Simulation summary

Formula; Symmetry; System; Functional; Volume per atom [Å3/atom]; experiment
orthorhombic Ba3Sn5; Cmcm; +3% (001) biaxial strain; SG4; 35.0; unstrained Ba3Sn5 (Cmcm): volume 34.51 Å³/atom (diffraction)
trigonal MgHg4Zn3Te8; P3m1; -; HSE06; 32.7; -
MgTaRuAu; F-43m; -; r2SCAN; 16.3; -
MAX-phase Zr2InN; -; -1.6% (0001) biaxial strain; r²SCAN+rVV10; 17.0; -
Co2O; Pnnm; -; HSE06; 10.9; -
tetragonal CaTiO3; I4/mcm; -; SCAN; 11.2; volume 11.76 Å³/atom (298 K, diffraction)
Rh; Fm-3m; +1% uniaxial strain along [110]; PBEsol; 13.6; unstrained Rh (Fm-3m): volume 13.75 Å³/atom (diffraction)
tetragonal Mo3Al2; P4/mbm; under 10 GPa; LDA; 14.1; -
Y4CoNi3Sn2; Cm; -1% biaxial strain in the (010) plane; PET-MAD-S 1.6 (machine-learned potential); 20.1; -
tetragonal Sc5Sb4Te; I4/m; -; WC; 24.6; -
rhombohedral Mg2Hg2SSe3; R3m; uniaxial strain ε = +1.5% along [1-100]; PBEsol; 26.7; -
Sc3GaAl2N6; Cm; -0.8% uniaxial strain along [001]; PBEsol; 12.0; -
monoclinic Pb2MgZnTe4; Pm; -; PBEsol; 36.4; -
Y8C2BiP3; Amm2; -; PBEsol; 22.6; -
hexagonal Hf3AgCu2Zn3; P-62m; -; r2SCAN; 16.4; -
PdF2-type NiF2; -; magnetic configuration: parallel; OFR2; 9.9; NiF2 (P42/mnm): volume 11.12 Å³/atom (diffraction)
monoclinic InAl2GaAs2Sb2; Cm; -; PET-MAD-S 1.6 (machine-learned potential); 27.3; -
orthorhombic Hf2CN; Pmm2; -; LDA; 11.5; -
B1 CdO; -; uniaxial strain ε = +2.25% along [001]; LDA; 12.7; unstrained CdO (Fm-3m): volume 12.95 Å³/atom (diffraction)
monoclinic C3H6N8O; P21/c; under 1 GPa; r²SCAN+D3(BJ); 8.9; C3H6N8O (P21/c) at ambient pressure: volume 9.62 Å³/atom (116 K, diffraction)
cubic TiV2Mo; Fm-3m; -; r2SCAN; 14.6; -
Al5NAs2Sb2; Cm; at 1 GPa; MS-B86bl; 23.1; -
hexagonal Nb3Co2Al3; P-62m; -; r2SCAN; 15.4; -
Al2TaNbO8; Cm; -; r2SCAN; 11.8; -